DFT results

crystal; symmetry; case; functional; volume [Å³/atom]; lab value
chalcopyrite lithium indium diselenide; #122; -; r²SCANh; 26.2; -
Cl5LiYb2; #15; -; r2SCAN; 21.8; -
C4H2S4; #1; -; HSE06+D3; 15.9; -
Ag5Fe3Ga2S10; #6; -; r2SCAN; 21.1; -
HgZnPo2; P3221; no spin; r²SCAN+rVV10; 30.6; -
F6MgSn2; #15; -; PBE; 21.5; -
AgCaRbTe2; #119; -; HSEsol; 34.6; -
CoCsO2; #122; -; r²SCAN+U+rVV10; 17.5; -
Cl2F3HP2; #1; -; r²SCAN+D4; 20.5; -
rhodium oxyhydroxide; #58; -; r2SCAN; 8.2; -
BaDy2O5Pd; #127; -; HSE06; 13.7; volume = 13.93 Å³/atom (diffraction)
Tl3CuF6; C2/m; -; r2SCAN; 17.2; -